First-principles data

crystal  space group  case  theory  remark  result  observed
BeMgSi2P4  I-4  -  DD-r2SCANH  -  calculated largest Eg near the Fermi energy 2.095 eV; calculated highest occupied to lowest unoccupied eigenvalue gap 2.095 eV  -
RbCO2  Pbam  F substituting for O (site 1 of 2), 1 in 16  LMBJ  doubtful  calculated largest Eg near the Fermi energy 2.561 eV  -
indium gallium aluminum nitride In4Ga3AlN8  Cmm2  arsenic at the nitrogen position (next to 3 Ga and 1 In), 1-in-16 replacement  DFT-HSE06  -  calculated largest Eg near the Fermi energy 0.681 eV; calculated highest occupied to lowest unoccupied eigenvalue gap 0.681 eV  -
BaSrZnAs2  Cmc21  neutral Sr-on-Ba antisite, 30-atom cell  DFT-HSE06  -  calculated largest Eg near the Fermi energy 1.074 eV; calculated highest occupied to lowest unoccupied eigenvalue gap 1.074 eV  -
zinc-blende indium antimonide  -  yttrium at the indium position, 1-in-16 replacement  HSEsol  -  calculated largest Eg near the Fermi energy 0.737 eV; calculated highest occupied to lowest unoccupied eigenvalue gap 0.737 eV  undoped InSb (cubic, F-43m): band gap 0.18 eV (300 K)
Al2Ga2AsSb3  Pm  sulfur at the arsenic position (next to 1 Al and 3 Ga), 1-in-4 replacement  DFT-r2SCAN  -  calculated largest Eg near the Fermi energy 0.395 eV; calculated highest occupied to lowest unoccupied eigenvalue gap 0.000 eV  -
stannite-type SnHgCu2S4  -  arsenic at the mercury position, 1-in-4 replacement  DFT-HSE06  -  calculated largest Eg near the Fermi energy 0.334 eV; calculated highest occupied to lowest unoccupied eigenvalue gap 0.000 eV  undoped SnHgCu2S4 (I-42m): band gap 0.9 eV (powder, diffuse reflectance)
GaS  R-3m  Co substituting for Ga, 1 in 14  DFT (LDA)  -  calculated largest Eg near the Fermi energy 0.512 eV; calculated highest occupied to lowest unoccupied eigenvalue gap 0.352 eV  GaS (3-layer polytype, R-3m): band gap 2.55 eV (film, room-temperature photoluminescence)
RbKMg2Bi2  P4mm  Ca substituting for K, 1 in 4  DFT (LDA)  -  calculated largest Eg near the Fermi energy 0.304 eV; calculated highest occupied to lowest unoccupied eigenvalue gap 0.000 eV  -
gold indium telluride AuInTe2  Pbcn  neutral lithium at an interstitial site, supercell of 32 atoms  r2SCAN+D3(BJ)  -  calculated largest Eg near the Fermi energy 1.257 eV; calculated highest occupied to lowest unoccupied eigenvalue gap 0.000 eV  -
Mg2AsN3  Cmc21  -  DFT-PBEsol  -  calculated largest Eg near the Fermi energy 2.610 eV; calculated highest occupied to lowest unoccupied eigenvalue gap 2.610 eV  -
Ca3LiSbO6  R-3c  -  HSEsol  -  calculated largest Eg near the Fermi energy 5.337 eV; calculated highest occupied to lowest unoccupied eigenvalue gap 5.337 eV  -
SrSiO3 (strontium metasilicate)  Pm-3m  potassium at the strontium position, 1-in-8 replacement  r2SCAN+D3(BJ)-ATM  -  calculated largest Eg near the Fermi energy 3.901 eV; calculated highest occupied to lowest unoccupied eigenvalue gap 0.000 eV  -
lanthanum bismuth oxide La3BiO3  C2/m  -  GW (G0W0@r2SCAN)  -  calculated largest Eg near the Fermi energy 1.447 eV; calculated highest occupied to lowest unoccupied eigenvalue gap 1.447 eV  -
ZrI2Cl  Amm2  neutral iodine-site vacancy (site 3 of 3), supercell of 32 atoms  HSE06+D3(BJ)  -  calculated largest Eg near the Fermi energy 0.366 eV; calculated highest occupied to lowest unoccupied eigenvalue gap 0.000 eV  -
manganese platinum oxide MnPt3O8  -  neutral oxygen-site vacancy (next to 3 Pt) in a sheet, supercell of 36 atoms  DFT-HSE06  not the ground state  calculated largest Eg near the Fermi energy 2.519 eV; calculated highest occupied to lowest unoccupied eigenvalue gap 2.519 eV; cell spin magnetic moment 9 Bohr magnetons; max. atomic spin moment ms 3.120 Bohr magnetons  -
Cd3Mg3Se5Te  P3m1  -  DFT-r2SCAN  -  calculated largest Eg near the Fermi energy 1.017 eV; calculated highest occupied to lowest unoccupied eigenvalue gap 1.017 eV  -
CsBF4 (caesium tetrafluoroborate)  Pnma  potassium at the cesium position, 1-in-4 replacement  DFT-HSE06  -  calculated largest Eg near the Fermi energy 10.09 eV; calculated highest occupied to lowest unoccupied eigenvalue gap 10.09 eV  -
intermetallic Rb2KAu3Bi2  R-3m  -  DFT-HSE06  -  calculated largest Eg near the Fermi energy 1.429 eV; calculated highest occupied to lowest unoccupied eigenvalue gap 1.429 eV  -
indium gallium sulfide InGaS2  P63mc  neutral indium antisite on the gallium site, supercell of 32 atoms  HSEsol  -  calculated largest Eg near the Fermi energy 1.908 eV; calculated highest occupied to lowest unoccupied eigenvalue gap 1.908 eV  -
InSiTe3  P-31m  ruthenium at the indium position, 1-in-6 replacement  DFT-r2SCAN  -  calculated largest Eg near the Fermi energy 0.474 eV; calculated highest occupied to lowest unoccupied eigenvalue gap 0.000 eV  -
Cu2SiS3  Cm  selenium at the sulfur position (next to 3 Cu and 1 Si), 1-in-18 replacement  DFT-HSE06  -  calculated largest Eg near the Fermi energy 2.354 eV; calculated highest occupied to lowest unoccupied eigenvalue gap 2.354 eV  undoped Cu2SiS3 (phase not stated): band gap 2.56 eV
Ga8P3As5  Cm  selenium at the phosphorus position (site 3 of 3), 1-in-6 replacement  DFT (LDA)  -  calculated largest Eg near the Fermi energy 0.461 eV; calculated highest occupied to lowest unoccupied eigenvalue gap 0.000 eV  -
BiO2 (bismuth dioxide)  Pnna  tin at the bismuth position (site 1 of 2), 1-in-16 replacement  DFT-HSE06  -  calculated largest Eg near the Fermi energy 1.665 eV; calculated highest occupied to lowest unoccupied eigenvalue gap 0.000 eV  undoped BiO2 (C2/c): band gap 2.0 eV (powder)